Calculated properties

O2 Sb1 Sc2 [I4/mmm, no. 139]
functional: PBEsol+SOC
theoretical band gap: 0.00 eV

Ta2Ni3PdAu2 [Ibam], Ibam order with 50% unlike pairs
functional: HSE06
theoretical band gap: 0.00 eV

double perovskite strontium yttrium tantalate, at 8 GPa
functional: HSE06
theoretical band gap: 5.56 eV
experiment: Sr2YTaO6 (P21/c) at ambient pressure: optical gap = 4.7 eV (at room temperature, from the onset of optical absorption)

Fr2 H4 Ni1 [I4/mmm, no. 139]
functional: HSE06
theoretical band gap: 2.51 eV